gold(I) chloride in I41/amd
functional: r2SCAN+rVV10
ΔH_f: -0.3 eV atom⁻¹
lab value: formation enthalpy = -35.2 kJ/mol, or -0.182 eV/atom (298 K)

F at a three-coordinated site adjacent to Ti in HfO2 (Δμ(O) = −4.5 eV)
functional: VASP (HSE06 single points, Freysoldt)
thermal ionisation energy of the first trapped electron: 2.46 eV
relaxation energy for the first trapped electron: 0.890 eV
binding energy: 0.0344 eV

(101)-oriented ReRh surface in Pmma
functional: r²SCAN
vacuum work function: 4.7 eV

SrPo(BO3)2 in R-3
functional: r2SCAN+rVV10
density: 5.27 g/cm^3
cohesive energy E_c: 5.80 eV atom⁻¹

RhCuAs4 in P2/m
functional: r2SCAN+rVV10
ΔH_f: -0.2 eV atom⁻¹

CsCl-type thallium(I) chloride
functional: r2SCAN+rVV10
V/N: 27 Å³ per atom
lab value: volume = 29.68 Å³/atom (diffraction)

LaNbO4 in I41/amd
functional: r²SCAN
net spin moment: 0.0 μB/atom

aluminum arsenate in Cmmm
functional: r2SCAN+rVV10
V/N: 9 Å³ per atom
lab value: AlAsO4 (P3121): volume = 13.66 Å³/atom (diffraction)

1000 nm Ga17In19N36 layer (doping level 2E17/cm³) containing Cd impurities
functional: VASP (PBE)
energy level above the valence-band maximum (VBM): 0.2087 eV
log10 of the nonradiative SRH lifetime: -4.73 s
PV efficiency: 23.4 %

B2TeSe in P-3m1, (0001) surface
functional: r2SCAN+rVV10
ionization potential (semilocal DFT): 5.08 eV
depth of the conduction band minimum below the vacuum level in semilocal DFT: 3.53 eV

perovskite cadmium metastannate
functional: r2SCAN+rVV10
ΔH_f: -1.7 eV atom⁻¹

Li4SiTeS3 in Pnma
functional: r²SCAN
V/N: 20 Å³ per atom

(101)-oriented Ir3Si surface in I4/mcm
functional: r²SCAN
vacuum work function: 5.1 eV

La2CO2 in C2/m
functional: r2SCAN+rVV10
calculated electronic band gap: 0.0 eV

ThOSe in P4/nmm
functional: HSE06
calculated lowest direct bandgap: 1.58 eV
lab value: band gap = 1.65 eV (single crystal, single-crystal optical absorption)

ZrNb in Pm-3m
functional: r²SCAN
V/N: 21 Å³ per atom

pure-silica chabazite (SiO2) in R-3m
functional: r²SCAN
high-frequency dielectric constant ε_∞ (r2SCAN): 1.73
lab value: SiO2 (amorphous): electronic permittivity = 2.1

NdPdSb in P63/mmc
functional: r²SCAN
ΔH_f: -1.2 eV atom⁻¹

ReAlSi in P4/nmm
functional: r²SCAN
ΔH_f: -0.5 eV atom⁻¹

LaPdPtP2 in I-4m2
functional: r²SCAN
net spin moment: 0.0 μB/atom

Mg2Hf3 in P-3m1, face: (0 0 1)
functional: a learned potential, on slabs that it relaxed and DFT didn't
area-weighted surface energy of the Wulff shape (MLIP-relaxed slabs, no DFT relaxation): 1.30 J/m2
area fraction of the dominant facet family in the Wulff shape (MLIP-relaxed slabs, no DFT relaxation): 34 %
flatness of the Wulff polyhedron based on surface slabs relaxed only with a machine-learned force field: 1.49
elongation of the Wulff polyhedron based on surface slabs relaxed by a machine-learned force field instead of DFT: 1
sphericity of the equilibrium crystal shape from slabs relaxed with a machine-learning potential rather than DFT: 0.91
area fraction of {001} facets in the Wulff shape (MLIP-relaxed slabs, no DFT relaxation): 34 %

LiSi2N3 in Cmc21
functional: DD-r2SCANH
calculated electronic band gap: 7.6 eV
lab value: band gap = 6.4 eV (powder)

Σ7(21-30) titanium bicrystal with S solute at the interface
functional: GGA-PBE
specific grain-boundary energy: 0.344 J/m2
energy change on solute segregation: -0.653 eV per solute
E_seg of the least bound solute: -0.653 eV
excess volume per GB area ΔV/A: 0.618 angstrom

Bi3O3SBr in Pmn21
functional: HSE06
calculated electronic band gap: 1.7 eV

ThNi2Sn2 in P4/nmm
functional: r²SCAN
density: 9.90 g/cm^3
formation energy with respect to competing phases: -3 meV/atom
cohesive energy E_c: 4.85 eV atom⁻¹
density of states at the Fermi level: 0.45 per eV per atom

LaNb4 in P4/nmm, nonmagnetic calculation
functional: GGA-PBE
V/N: 21 Å³ per atom

4H-SiC, doped with 10^20.2 cm⁻³ Al, grown at 1800 °C with anion share 0.8
functional: VASP (PBEsol with hybrid band edges)
remark: in holes, at the solubility limit
log10 of the doping limit in cm⁻³: 17.24

Li7AlTa2O10 in P-1
functional: r²SCAN
ΔH_f: -2.7 eV atom⁻¹

LiLa2NbO6 in P21/c, neutral O vacancy, O-rich
functional: r²SCAN
formation energy: 6.5 eV

InZr2SbO8 in C2/m
functional: r²SCAN
hydrogenic acceptor ionization energy E_A: 135.88 meV
effective Bohr radius of a hydrogenic acceptor: 3.0 angstrom
donor level depth E_C − E_D (hydrogenic model): 20.88 meV
effective donor Bohr radius a_D: 18.0 angstrom
effective static dielectric constant seen by a point charge: 19.0

Rb3TlAs2 in Ibam
functional: r2SCAN+rVV10
V/N: 37 Å³ per atom

SnSe containing 10^19.55 Na atoms/cm³, grown at 575 °C and anion richness 1 (0 = anion-poor, 1 = anion-rich)
functional: HSE (33% exact exchange) defect energies in mass action
log10 hole carrier concentration (cm-3): 19.66
common logarithm of the compensating charge per cubic centimetre: 15.89
solid solubility as log10(atoms/cm³): 19.81
supersaturation expressed as a chemical potential difference: -0.0780 eV